Simulation summary

- C8H8BrNO2 in P21, at 1 GPa: rVV10 volume per atom 9.6 Å3/atom [lab value: C8H8BrNO2 (P21) at ambient pressure: volume = 10.97 Å³/atom (296 K, diffraction)]
- Hf2SnTe6 in C2/m, No. 12: rVV10 volume per atom 33.0 Å3/atom
- MnRu5Si4 in P4/mmm: SevenNet-0 (machine-learned potential) (remark: not the ground state) volume per atom 12.7 Å3/atom
- baddeleyite-type TiO2 in P21/c: PET-OMAD-S (machine-learned potential) volume per atom 9.5 Å3/atom [lab value: volume = 8.68 Å³/atom (diffraction)]